At the r²SCAN level, the (01-11) surface of W2Al (P-3m1) (remark: on (01−11), next to W, at a higher saddle than the lowest, with the bond at 1.20 Å) shows a r²SCAN transition state energy for dissociative chemisorption of N2 of -0.347 eV. According to r²SCAN, orthorhombic Sc6GeS4 (Cmcm, orthorhombic) has an E_form of -1.8 eV atom⁻¹. According to r²SCAN, ZrTi4N6 (Cmcm) has a density of 5.48 g/cm³, an energy relative to the most stable decomposition products of 0 meV/atom, an energy of cohesion of 6.66 eV atom⁻¹ and a DOS(EF) of 0.35 per eV per atom. At the r2SCAN+U level, VSbO5 (C2/c) shows a compression modulus of 58 GPa. At the r²SCAN level, tetragonal Sc2Mn3RhSi4 (P-4m2, tetragonal) shows a magnetization M of 0.1 μ_B/atom. At the the study of doping limits (r2SCAN, against HSE06's band edges) level, orthorhombic KSn3As3 (Pnma, orthorhombic) shows a p-type doping limit relative to the valence band maximum of -0.23 eV. According to r²SCAN, monoclinic Cu6Zn3Si (P21/m, monoclinic) has a compression modulus of 141 GPa. According to r²SCAN, a (101)-oriented surface of orthorhombic Pr2GeAs (Cmcm, orthorhombic) has a WF of 3.3 eV. At the r²SCAN level, α-copper(I) gallium oxide shows a minimum site-exchange energy of two unlike atoms of 2.96 eV. According to r²SCAN, a (110)-oriented surface of orthorhombic Mg3NiRh2 (Cmmm, orthorhombic) has a surface energy of 1.7 J/m2. According to optB86b-vdW, antiperovskite Mn3GaC has a V/N of 11 Å3/atom. Measurements on it find a volume of 11.83 Å³/atom (diffraction). According to r²SCAN, a (113)-oriented surface of tetragonal VNi15Sn4 (P4/mmm, tetragonal) (NSP calculation) has a surface energy of 1.9 J/m2.